compound, space group, method, computed VBM–CBM gap [eV], expt.
Zn3CoS4, "P-43m, #215", DFT-HSE06, 3.3, -
Y2CTe, "Fd-3m, #227", DFT-HSE06, 0.0, -
Ca2PtO4, "P-62m, #189", DFT-HSE06, 2.8, -
tetragonal perovskite TiSnO3, -, DFT-HSE06, 2.1, "TiSnO3 (R-3): band gap = 1.82 eV (powder, diffuse reflectance)"
MgBeSe2, I-42d, G0W0 with spin-orbit coupling, 4.4, -
monoclinic yttrium oxytungstate, -, r²SCANh, 4.7, -
Mo2CuGa2Al3, "P-4m2, #115", revTPSS, 0.0, -
Pt2GeP2S, "Pca21, #29", DFT-HSE06, 1.3, -